With BEEF-vdW, we obtain for Mn2AlB2 MAB phase (space group Cmmm) (+1% biaxial strain in the (001) plane) a volume of 9.2 Å³/atom. Experiment gives unstrained Mn2AlB2 (Cmmm) a volume of 9.35 Å³/atom (diffraction).

With optPBE-vdW, we obtain for RhPt5 (space group C2/m) (+3.6% uniaxial strain along [100]) a volume of 15.7 Å³/atom.

Calculations on BaCu2O2 (space group I41/amd) with rigid-ion Morse (force field) (remark: doubtful: it relaxed to a cell whose proportions differ from the given one's by over 8%) yield a volume of 16.0 Å³/atom. In experiments on BaCu2O2 (I41/amd), the volume is 16.48 Å³/atom (diffraction).

Calculations on Ba₃Ca₃Bi₂SbH₃ (space group R32) with SCAN+rVV10 yield a volume of 28.7 Å³/atom.

Calculations on HfTiAg2 (space group P4mm) with MACE-MPA-0 (machine-learned potential) yield a volume of 18.4 Å³/atom.

Calculations on PdCuGa2 (space group P4/mmm) with r2SCAN+D3(BJ)-ATM yield a volume of 13.8 Å³/atom.

Calculations on Zn2SnSiN4 (space group I-4) (-2% biaxial strain in the (001) plane) with DFT-r2SCAN yield a volume of 11.5 Å³/atom.

Calculations on stannite-type silver zinc tin sulfide ((110) in-plane biaxial strain of -1%) with DFT-PBEsol yield a volume of 22.0 Å³/atom.

With HSE03, we obtain for Au₂In₂PdSb (space group R3m) a volume of 22.7 Å³/atom.

Calculations on BaRhIrSn₂ (space group I4̄m2) with PET-OMat-S (machine-learned potential) yield a volume of 24.7 Å³/atom.

With DFT-PBEsol, we obtain for CaZn₂Cu₄ (space group I4/mmm) a volume of 14.3 Å³/atom.

With DFT-PBEsol, we obtain for GdCuO₂ (space group P6₃/mmc) (at 3 gigapascals) a volume of 15.3 Å³/atom.

Calculations on Hf₃Zr₂S₆Se₄ (space group P3m1) (at 2 gigapascals) with rev-vdW-DF2 yield a volume of 22.3 Å³/atom.

With DFT-r2SCAN, we obtain for AlIn₃Te₄ (space group Pm3̄m) a volume of 28.9 Å³/atom.

With r2SCAN+rVV10, we obtain for TlSiTe3 (space group P-31m) a volume of 31.5 Å³/atom.

Calculations on AgCuHgSiSe4 (space group I-4) with DFT-r2SCAN yield a volume of 24.1 Å³/atom.

With DFT-PBEsol, we obtain for BaHgSe2 (space group Amm2) (+2% uniaxial strain along [100]) a volume of 30.5 Å³/atom. In the lab, unstrained BaHgSe2 (Pmc21) shows a volume of 30.76 Å³/atom (153 K, diffraction).

Calculations on zinc-blende ZnO (uniaxially strained by +3% along [001]) with PET-OMat-S (machine-learned potential) yield a volume of 12.5 Å³/atom. When unstrained ZnO (P63mc) is measured, the volume is 11.90 Å³/atom (293 K, diffraction).

With PBE0, we obtain for KSeAsS (space group Cc) a volume of 33.1 Å³/atom.

Calculations on tetragonal barium tungstate with TM yield a volume of 16.6 Å³/atom.

With AM05, we obtain for ScAlN₂ (space group P4̄m2) ((110) in-plane biaxial strain of +1%) a volume of 12.4 Å³/atom.

With DFT-PBEsol, we obtain for BaAu₃Si (space group Pm3̄m) a volume of 23.6 Å³/atom.

Calculations on Ge2Sn4Se5Te (space group P3m1) with SevenNet-l3i5 (machine-learned potential) yield a volume of 27.6 Å³/atom.

With DFT (LDA), we obtain for Mg₂SSe (space group P4̄m2) a volume of 23.5 Å³/atom.